r2SCAN run on Cd₂Zn₃SeTe₄ (R3m, rhombohedral), external pressure of 0.5 GPa finished: unit-cell edge length a = 4.368 Å, cell parameter along the c axis = 53.77 Å, volumetric mass density = 5.667 g/cm3, average nearest-neighbor distance = 2.642 Å, shortest center-to-vertex distance in the Cd coordination polyhedron = 2.636 Å, longest Cd–neighbour distance in the first coordination sphere = 2.827 Å
PBEsol run on BiSb (Fm-3m) finished: total-energy difference E − E_P4/mmm = -19.87 meV atom⁻¹
HSE06@PBE run on Na4SrSe2I2 (P4/mmm) finished: calculated energy gap = 3.09 eV
PBEsol run on LaFeS₃ (Pm-3m, cubic) finished: heat of formation = -1.15 eV/atom
r2SCAN run on K2NiF4-type calcium orthosilicate (I4/mmm, tetragonal) finished: atomic volume = 10.6 Å³/atom [measured: Ca2SiO4 (P21/c): volume 12.38 Å³/atom (diffraction)]
MACE-MPA-0 (machine-learned potential) run on Ru2CoNiAl4 (Cmmm), -3% biaxial strain in the (001) plane finished: atomic volume = 12.4 Å³/atom
TPSS run on ScAuGe (P6₃mc, hexagonal), external pressure of 10 GPa finished: atomic volume = 17.2 Å³/atom [measured: ScAuGe (P63mc) at ambient pressure: volume 18.34 Å³/atom (diffraction)]
SevenNet-l3i5+D3(BJ) (machine-learned potential) run on TiSn₂S₃Se₃ (P3m1, trigonal), -1.6% [1-100] uniaxial strain finished: atomic volume = 22.5 Å³/atom
B3LYP run on CuFeC₂O₆ (R-3, rhombohedral), (0001) biaxial strain, ε = -1.5% finished: net magnetization = 0.50 μB/atom
LDA run on GeSe, sheet finished: min. optical phonon freq. at Γ (imag. as negative) = 70.51 cm-1
PBEsol run on CoNiB (Fmmm) finished: unit-cell edge length a = 4.160 Å, length of lattice vector b = 6.951 Å, cell parameter along the c axis = 7.001 Å, volumetric mass density = 8.429 g/cm3, average nearest-neighbor distance = 2.101 Å
PBE run on Ta3V7Ge6 (P-62m) (remark: doubtful: it includes the strain energy of another functional's geometry) finished: heat of formation = -0.35 eV/atom
SCAN run on Li₂AuSn (F-43m, cubic), external pressure of 3 GPa finished: atomic volume = 15.8 Å³/atom [measured: Li2AuSn (F-43m) at ambient pressure: volume 16.68 Å³/atom (diffraction)]
rev-vdW-DF2 run on LaRu4P12 (Im-3) finished: D(E) averaged from about 0.4 eV below to about 0.4 eV above EF = 0.207 states/eV per atom
rSCAN run on face-centered cubic hafnium metal finished: density of states at the Fermi level = 1.344 states/eV per atom, Fermi velocity averaged over the Fermi surface = 4.696 10⁵ m/s
PBE run on WMoO₆ (Cmm2, orthorhombic), uniaxially strained by +2% along [100], zero transverse strain finished: E_strained − E_unstrained = 3.119 meV atom⁻¹, σ_uniaxial (tensile > 0) = 3.752 GPa
PBEsol run on Ga4Al2P5Sb (Pm) (remark: without LO-TO splitting) finished: highest optical phonon frequency at Γ = 443 cm-1
PBE+U run on Cr₃Te₂O₁₀ (P-1, triclinic) finished: net magnetization = 0.40 μB/atom
PBE run on Tl₂SnF₆ (P-3m1, trigonal) finished: volumetric mass density = 6.492 g/cm3, average nearest-neighbor distance = 2.227 Å, unit-cell edge length a = 6.177 Å, cell parameter along the c axis = 4.966 Å, average distance from the Tl site to its 12 nearest neighbors = 3.122 Å [measured: a = 6.09, c = 4.878 Å (powder X-ray diffraction)]
PBE run on PtSe₂ (platinum(IV) selenide), 2D slab, +3% equibiaxial in-plane strain finished: EA = 4.43 eV
r2SCAN+D3(BJ) run on NaCuF₂ (P4/mmm, tetragonal) finished: Fermi velocity averaged over the Fermi surface = 1.728 10⁵ m/s
rev-vdW-DF2 run on MoO₃ (molybdic anhydride) (Cmcm, orthorhombic), (010) biaxial strain, ε = +3% finished: unit-cell edge length a = 3.881 Å, length of lattice vector b = 13.92 Å, cell parameter along the c axis = 3.860 Å, volumetric mass density = 4.587 g/cm3, average nearest-neighbor distance = 1.824 Å, shortest center-to-vertex distance in the Mo coordination polyhedron = 1.678 Å [measured: unstrained MoO3 (orthorhombic, Pnma): density 4.692 g/cm³]
PBE run on GeSi₃O₈ (P-4m2, tetragonal) finished: unit-cell edge length a = 5.359 Å, cell parameter along the c axis = 7.616 Å, volumetric mass density = 2.163 g/cm3, average nearest-neighbor distance = 1.625 Å, shortest center-to-vertex distance in the Ge coordination polyhedron = 1.722 Å, longest Ge–neighbour distance in the first coordination sphere = 1.722 Å
PBEsol run on wurtzite cadmium monoxide finished: elastic constant C44 = 17.85 GPa, Hill-averaged Poisson ratio = 0.425, polycrystalline longitudinal sound velocity = 4.361 km/s, isotropic aggregate VS = 1.575 km/s, Debye temperature from elastic constants = 210.0 K [measured: CdO (cubic, Fm-3m): Debye temperature 415 K]
AM05 run on CoFe (Pmm2) finished: net magnetization = 2.15 μB/atom [measured: CoFe (ordered CsCl type, Pm-3m): saturation moment per atom 2.5 μB (298 K, atomically ordered, approximate value)]
HSE06@PBE run on Sr₃Hf₂ZrO₉ (P4/mmm, tetragonal), (001) biaxial strain, ε = +1.5% finished: calculated energy gap = 5.26 eV
MACE-MPA-0 (machine-learned potential) run on TiW (Cmmm, orthorhombic), (001) biaxial strain, ε = -1% finished: E_strained − E_unstrained = 3.388 meV atom⁻¹, mean in-plane normal stress in the tension-positive convention = -3.461 GPa
MACE-MPA-0 (machine-learned potential) run on Ni6AuCu2Sn3 (Immm) (remark: without LO-TO splitting) finished: highest optical phonon frequency at Γ = 222 cm-1
r2SCAN run on Mo₃ReS₈ (P-6m2, hexagonal), (0001) biaxial strain, ε = -3.6% finished: D(E) averaged from about 0.4 eV below to about 0.4 eV above EF = 0.204 states/eV per atom
BLYP run on rock-salt lanthanum monoarsenide finished: atomic volume = 31.3 Å³/atom [measured: volume 28.72 Å³/atom (diffraction)]
MACE-MPA-0 (machine-learned potential) run on CuAl4 (Ccce), at 2.5 GPa finished: atomic volume = 16.4 Å³/atom
WC run on NbMo₃Te₈ (P-6m2, hexagonal) (remark: doubtful: it includes the strain energy of another functional's geometry) finished: heat of formation = -0.27 eV/atom